Simulation summary

HSE06 predicts that NiBSe3 in C2/m has a calculated energy band gap of 0.41 eV.

G0W0 with spin-orbit coupling gives wurtzite MgSe in P6_3mc a calculated energy band gap of 4.47 eV. Experimentally, MgSe (zinc blende, F-43m) has a band gap of 4.05 eV (300 K).

DD-RSH-CAM with spin-orbit coupling predicts that Bi3VO7 in P-1 has a calculated energy band gap of 4.38 eV.

r2SCAN predicts that Ni3Au4 in I4/mmm has a calculated energy band gap of 0.00 eV.

G0W0 with spin-orbit coupling gives GeO in P2_12_12_1 a calculated energy band gap of 1.83 eV.

HSE06 predicts that BaSr2O3 in Immm has a calculated energy band gap of 3.92 eV.

r2SCAN predicts that orthorhombic Sr2Si in Pnma has a calculated energy band gap of 0.62 eV.

r²SCAN0 gives Sr2Sc2(B2O5)(BO3)2 in P-1 a calculated energy band gap of 7.66 eV.

HSE06 gives Na4Mn5O12 in C2/c a calculated energy band gap of 2.87 eV.

DD-r²SCANH with spin-orbit coupling gives ordered ZnTe0.25S0.75 in Pmn2_1 a calculated energy band gap of 3.29 eV.

HSE06 predicts that Tl6WO12 in R-3 has a calculated energy band gap of 1.41 eV.

r2SCAN gives Ga2TeSe2 in I4_1md a calculated energy band gap of 2.10 eV.

DD-r²SCANH with spin-orbit coupling gives Cu2GaBS4 in I-4 a calculated energy band gap of 3.14 eV.

HSE06 predicts that Ca3AlSbO7 in I4mm has a calculated energy band gap of 3.73 eV.

r²SCAN+rVV10 gives Sr2TeBr2 in P-3m1 a calculated energy band gap of 3.31 eV.

r²SCAN+rVV10 predicts that rhombohedral GaF3 has a calculated energy band gap of 6.15 eV. When it is measured, the band gap is 9.8 eV.

r²SCANh gives CaV3O8 in P2_1/m a calculated energy band gap of 0.63 eV.

HSE06 predicts that BaSiN2 in Cmce has a calculated energy band gap of 4.15 eV. As measured, it has a band gap of 4.1 eV (powder, diffuse reflectance).

HSE06 predicts that Bi2FeTe4 in Pnma has a calculated energy band gap of 1.10 eV.

r²SCAN+U predicts that Ni4TiGeO8 in F-43m has a calculated energy band gap of 3.13 eV.

DD-RSH-CAM with spin-orbit coupling predicts that CdGeTeO6 in P312 has a calculated energy band gap of 5.34 eV.

r2SCAN gives TlY5Te5 in Cm a calculated energy band gap of 0.00 eV.

HSE06 predicts that CsSc(SO4)2 in P-3m1 has a calculated energy band gap of 6.23 eV.

HSE06 gives CuHg2InSe4 in I-42m a calculated energy band gap of 0.25 eV.